{"compound": "delafossite ScCuO2", "space_group": "R-3m", "method": "DFT (r2SCAN)", "calculated E_gap [eV]": 2.51, "experiment": "optical gap = 3.88 eV (3-layer polytype, powder, UV-vis absorption spectra)"}
{"compound": "Ba2CaAs2", "space_group": "Cmc21", "method": "MACE-MPA-0 (machine-learned potential)", "ΔHf [eV per atom]": -1.13}
{"compound": "TiTaW2Mo4", "space_group": "R-3m", "method": "SCAN", "average DOS within approximately ±0.2 eV of the Fermi level [states/eV per atom]": 0.586}
{"compound": "Sr2TiPbO6", "space_group": "Fm-3m", "method": "revPBE", "average electron effective mass [mₑ]": 0.38}
{"compound": "SrSiSb2", "space_group": "P3m1", "method": "DFT (PBEsol)", "atomic volume [Å^3/atom]": 32.9}
{"compound": "MgSnO2", "space_group": "P4mm", "method": "MACE-MPA-0+D3(BJ) (machine-learned potential)", "total-energy difference E − E(ordered Imma) [meV per atom]": 35.20}
{"compound": "indium metal (In)", "space_group": "C2/m", "method": "DFT (r2SCAN)", "average DOS within approximately ±0.4 eV of the Fermi level [states/eV per atom]": 0.451}
{"compound": "ZrPt3Se8", "space_group": "P2/m", "method": "vdW-DF", "remark": "doubtful: it relaxed to a cell whose proportions differ from the given one's by over 8%", "calculated direct gap Eg,dir [eV]": 0.616}
{"compound": "Ga3NPAs", "space_group": "P3m1", "system": "cell parameters taken from Al3NPAs", "method": "revTPSS", "average DOS within approximately ±0.2 eV of the Fermi level [states/eV per atom]": 0.085}
{"compound": "Fe2CoPd", "space_group": "P-6m2", "method": "EAM (force field)", "atomic volume [Å^3/atom]": 12.4}
{"compound": "TiPtTe4", "space_group": "P2/m", "system": "P = 4 GPa", "method": "PBE+D3(BJ)", "atomic volume [Å^3/atom]": 23.7}
{"compound": "VSnSe4", "space_group": "P2/m", "method": "rVV10", "average DOS within approximately ±0.4 eV of the Fermi level [states/eV per atom]": 0.612, "largest local magnetic moment (spin contribution) [μB]": 0.962}
{"compound": "Cr2AlO4", "space_group": "I41/amd", "method": "DFT (PBE)", "remark": "doubtful", "average DOS within approximately ±0.4 eV of the Fermi level [states/eV per atom]": 0.479}
{"compound": "V2MnCoAs2", "space_group": "R3m", "method": "PET-OMat-S (machine-learned potential)", "atomic volume [Å^3/atom]": 14.1}
{"compound": "PbSnS2", "space_group": "Cm", "method": "rev-vdW-DF2", "shortest distance between lead and a neighbouring atom [angstrom]": 2.913}
{"compound": "InB2P3", "space_group": "P3m1", "method": "DFT (PBE)", "average DOS within approximately ±0.2 eV of the Fermi level [states/eV per atom]": 0.226}
{"compound": "plumbous oxide (PbO)", "system": "ultrathin sheet, ε_biax = +1.5% in plane", "method": "r2SCAN+rVV10+SOC", "E_vac − E_CBM [eV]": 2.03}
{"compound": "Ta2WRu9", "space_group": "P4/mmm", "system": "(001) plane strained biaxially by +1%, remaining dimensions unchanged", "method": "SevenNet-0 (machine-learned potential)", "strain-induced change in total energy [meV per atom]": 5.304, "mean in-plane stress (negative in compression) [GPa]": 5.634}
{"compound": "Rb4GaVF12", "space_group": "P-3m1", "system": "-3% [0001] uniaxial strain", "method": "DFT (PBEsol)", "strain-induced change in total energy [meV per atom]": 0.649, "σ (uniaxial, tension positive) [GPa]": -0.404}
{"compound": "RuSi2", "space_group": "Fm-3m", "method": "SCAN", "atomic volume [Å^3/atom]": 14.8}
{"compound": "NbMoS4", "space_group": "P-6m2", "method": "GFN1-xTB (tight binding)", "remark": "doubtful: it relaxed to a cell whose proportions differ from the given one's by over 8%", "average DOS within approximately ±0.2 eV of the Fermi level [states/eV per atom]": 0.750}
{"compound": "BaIn2SnO6", "space_group": "P4/mmm", "method": "DFT (PBEsol)", "atomic volume [Å^3/atom]": 14.2}
{"compound": "L10 FeNi", "method": "PET-OMat-S (machine-learned potential)", "bulk modulus K [GPa]": 171}
{"compound": "CdSnO2", "space_group": "P4/nmm", "method": "rev-vdW-DF2", "cell parameter a [angstrom]": 4.053, "D_calc [g/cm³]": 6.641, "mean NN distance [angstrom]": 2.241}